Calculated properties

## 2H-WSe2 (P63/mmc)
HSE06 hybrid DFT results
calculated smallest valence-to-conduction band separation at the same k-point: 1.94 eV
measured: smallest direct gap = 1.69 eV (0 K, reflectance of the A exciton)